Computed values

1. LaPtGe in I41md, (110) surface, 6.1 Å film: GGA-PBE calculated band gap E$_g$ 0.00 eV [expt.: bulk LaPtGe (I41md): band gap = 0 eV (a metal, no gap)]